First-principles data

Formula	Symmetry	Case	experiment	Functional	Remark	Result
RbFeBr4	P4/mmm	-	-	r2SCAN meta-GGA	-	cell parameter a 5.070 Å; c 8.309 Å; density 3.584 g cm⁻³; average nearest-neighbour interatomic distance 2.750 Å
TaNiAl2	No. 139	at 1.5 GPa	-	DFT (PBEsol)	-	cell parameter a 3.840 Å; c 7.775 Å; density 8.505 g cm⁻³; average nearest-neighbour interatomic distance 2.715 Å; shortest center-to-vertex distance in the Ni coordination polyhedron 2.715 Å; longest center-to-vertex distance in the Ni coordination polyhedron 2.732 Å
Ni2SnBi	No. 187	at 8 GPa	-	r2SCAN meta-GGA	-	cell parameter a 3.940 Å; c 15.15 Å; density 10.88 g cm⁻³; average nearest-neighbour interatomic distance 2.540 Å; shortest center-to-vertex distance in the Sn coordination polyhedron 2.560 Å; longest center-to-vertex distance in the Sn coordination polyhedron 2.607 Å
NbO2	I41/amd	-	NbO2 (I41/a): density = 5.9 g/cm³ (single crystal, 293 K)	DFT (PBEsol)	-	cell parameter a 4.002 Å; c 8.708 Å; density 5.948 g cm⁻³; average nearest-neighbour interatomic distance 2.001 Å
Ta2NbW3	No. 65	+1% biaxial strain in the (001) plane	-	r2SCAN meta-GGA	-	cell parameter a 3.258 Å; lattice constant b 4.644 Å; c 13.47 Å; density 16.41 g cm⁻³; average nearest-neighbour interatomic distance 2.771 Å; shortest center-to-vertex distance in the Ta coordination polyhedron 2.768 Å
ordered In0.5Ga0.5As0.5Sb0.5	No. 160	-	-	DFT (PBEsol)	-	cell parameter a 4.313 Å; c 21.12 Å; density 5.581 g cm⁻³; average nearest-neighbour interatomic distance 2.547 Å
NaFeZn3F9	No. 188	-	-	PBE+U	-	cell parameter a 6.211 Å; c 12.29 Å
Ta2WMoS8	Pmm2	-	-	r2SCAN+D3(BJ)	-	cell parameter a 3.246 Å; lattice constant b 12.28 Å; c 5.627 Å; density 6.651 g cm⁻³; average nearest-neighbour interatomic distance 2.432 Å
RuCo11	No. 25	-2% biaxial strain in the (001) plane	-	DFT (PBE)	-	cell parameter a 2.470 Å; lattice constant b 11.92 Å; c 4.437 Å; density 9.525 g cm⁻³; average nearest-neighbour interatomic distance 2.438 Å; shortest center-to-vertex distance in the Co coordination polyhedron 2.418 Å
t-elemental selenium	-	at 1.5 GPa	Se (gray hexagonal, P3121) at ambient pressure: a = 4.366, c = 4.954 Å; Se (α, blue, hexagonal, P3121) at ambient pressure: density = 4.79 g/cm³ (293 K)	PBE+D3(BJ)	-	cell parameter a 3.948 Å; c 5.150 Å; density 5.660 g cm⁻³; average nearest-neighbour interatomic distance 2.456 Å; shortest center-to-vertex distance in the Se coordination polyhedron 2.456 Å; longest center-to-vertex distance in the Se coordination polyhedron 2.456 Å
Cs4GaVCl12	No. 166	-	-	DFT (PBEsol)	-	cell parameter a 7.232 Å; c 34.71 Å; density 3.414 g cm⁻³; average nearest-neighbour interatomic distance 2.562 Å
Ba2HgB2O6	No. 166	at 12 GPa	-	DFT (PBE)	-	cell parameter a 5.408 Å; c 16.70 Å; density 6.984 g cm⁻³; average nearest-neighbour interatomic distance 1.707 Å; shortest center-to-vertex distance in the O coordination polyhedron 1.377 Å; longest center-to-vertex distance in the O coordination polyhedron 1.377 Å
B6N5As	No. 8	at 8 GPa	-	r2SCAN meta-GGA	-	cell parameter a 10.01 Å; lattice constant b 2.665 Å; c 6.468 Å; density 4.206 g cm⁻³; average nearest-neighbour interatomic distance 1.595 Å; shortest center-to-vertex distance in the As coordination polyhedron 1.847 Å
ordered Mg0.5Zn0.5Si0.5Ge0.5O3	No. 146	+3% biaxial strain in the (0001) plane	-	DFT (PBE)	-	cell parameter a 5.057 Å; c 13.69 Å; density 4.705 g cm⁻³; average nearest-neighbour interatomic distance 1.893 Å; shortest center-to-vertex distance in the Ge coordination polyhedron 1.913 Å; longest center-to-vertex distance in the Ge coordination polyhedron 2.004 Å
K4PtNiH4	No. 123	-	-	DFT (PBEsol)	-	cell parameter a 4.024 Å; c 11.98 Å; density 3.546 g cm⁻³; average nearest-neighbour interatomic distance 2.074 Å; shortest center-to-vertex distance in the Ni coordination polyhedron 1.564 Å; longest center-to-vertex distance in the Ni coordination polyhedron 1.564 Å
WMoRhCo	No. 47	at 7.5 GPa	-	DFT (PBE)	-	cell parameter a 3.812 Å; lattice constant b 3.786 Å; c 3.777 Å; density 13.45 g cm⁻³; average nearest-neighbour interatomic distance 2.674 Å; average nearest-neighbor distance at the 12-coordinate W site 2.681 Å
MgCd4Se3Te2	R3m	-	-	DFT (PBEsol)	-	cell parameter a 4.408 Å; c 53.91 Å; density 5.305 g cm⁻³; average nearest-neighbour interatomic distance 2.666 Å
CdI2-type titanium(IV) telluride	-	-	a = 3.764 Å (CdI2 type, X-ray diffraction), density = 6.26 g/cm³ (CdI2 type, X-ray diffraction)	r2SCAN+D3(BJ)	-	cell parameter a 3.779 Å; c 6.545 Å; density 6.218 g cm⁻³; average nearest-neighbour interatomic distance 2.762 Å; shortest center-to-vertex distance in the Ti coordination polyhedron 2.762 Å; longest center-to-vertex distance in the Ti coordination polyhedron 2.762 Å
In3P2As	I-4m2	-	-	DFT (PBEsol)	-	cell parameter a 4.210 Å; c 17.81 Å; density 5.062 g cm⁻³; average nearest-neighbour interatomic distance 2.566 Å
SnSi4C3Ge2	I-4m2	-	-	DFT (PBEsol)	-	cell parameter a 3.455 Å; c 25.40 Å; density 4.517 g cm⁻³; average nearest-neighbour interatomic distance 2.067 Å
GeSi2O6	C222	+1% biaxial strain in the (100) plane	-	DFT (PBEsol)	-	cell parameter a 5.093 Å; lattice constant b 9.139 Å; c 5.725 Å; density 2.801 g cm⁻³; average nearest-neighbour interatomic distance 1.633 Å; shortest center-to-vertex distance in the O coordination polyhedron 1.616 Å
NaMgAlO3	No. 15	-	-	r2SCAN meta-GGA	-	cell parameter a 5.507 Å; lattice constant b 9.622 Å; c 5.540 Å; density 2.989 g cm⁻³; average nearest-neighbour interatomic distance 1.878 Å; β angle of the conventional unit cell 112.2 degrees
Mg4CuGaO6	No. 10	at 2 GPa	-	DFT (PBEsol)	-	cell parameter a 5.196 Å; lattice constant b 3.015 Å; c 7.266 Å; density 4.777 g cm⁻³; average nearest-neighbour interatomic distance 2.002 Å; shortest center-to-vertex distance in the Ga coordination polyhedron 1.898 Å
ordered LiTa0.5Nb0.5O3	No. 38	-	-	DFT (PBEsol)	-	cell parameter a 5.618 Å; lattice constant b 6.550 Å; c 7.524 Å; density 4.604 g cm⁻³; average nearest-neighbour interatomic distance 1.890 Å
LaLuZr2O7	No. 74	-	-	DFT (PBEsol)	-	cell parameter a 7.450 Å; lattice constant b 7.457 Å; c 10.57 Å; density 6.883 g cm⁻³; average nearest-neighbour interatomic distance 2.128 Å
S	P3221	+0.75% biaxial strain in the (0001) plane	unstrained S (rhombic α, Fddd): density = 2.07 g/cm³ (293 K)	r2SCAN+D3(BJ)	-	cell parameter a 7.593 Å; c 4.354 Å; density 2.204 g cm⁻³; average nearest-neighbour interatomic distance 2.056 Å; shortest center-to-vertex distance in the S coordination polyhedron 2.053 Å; longest center-to-vertex distance in the S coordination polyhedron 2.062 Å
rhombohedral dibismuth triselenide	No. 166	-	a = 4.138, c = 28.64 Å (tetradymite type, hexagonal axes), density = 7.51 g/cm³ (298 K)	PBE+D3(BJ)	-	cell parameter a 4.145 Å; c 28.42 Å; density 7.714 g cm⁻³; average nearest-neighbour interatomic distance 2.906 Å; minimum Bi–neighbor distance d_min 2.865 Å
BeHgZn2Te4	No. 6	+1.5% biaxial strain in the (001) plane	-	DFT (PBEsol)	-	cell parameter a 7.153 Å; lattice constant b 4.332 Å; c 7.337 Å; density 6.215 g cm⁻³; average nearest-neighbour interatomic distance 2.573 Å; shortest center-to-vertex distance in the Hg coordination polyhedron 2.772 Å
Pr2Cr3Fe12Sn2	No. 166	-	-	DFT (PBE)	-	cell parameter a 8.760 Å; c 12.77 Å
iron dichloride	No. 12	+0.5% uniaxial strain along [010]	unstrained FeCl2 (CdCl2 type, R-3m): density = 3.16 g/cm³ (artificial material)	rev-vdW-DF2	not the ground state	cell parameter a 6.206 Å; lattice constant b 3.460 Å; c 6.123 Å; density 3.402 g cm⁻³; average nearest-neighbour interatomic distance 2.452 Å; shortest center-to-vertex distance in the Cl coordination polyhedron 2.452 Å
Hf6NiSb2	No. 189	+1% biaxial strain in the (0001) plane	unstrained Hf6NiSb2 (P-62m): a = 7.656, c = 3.621 Å (single crystal, single-crystal X-ray diffraction)	DFT (PBEsol)	-	cell parameter a 7.699 Å; c 3.541 Å; density 12.55 g cm⁻³; average nearest-neighbour interatomic distance 2.778 Å; shortest center-to-vertex distance in the Ni coordination polyhedron 2.563 Å; longest center-to-vertex distance in the Ni coordination polyhedron 2.563 Å
SrCo5In	No. 166	-	-	DFT (PBE)	-	cell parameter a 5.031 Å; c 30.04 Å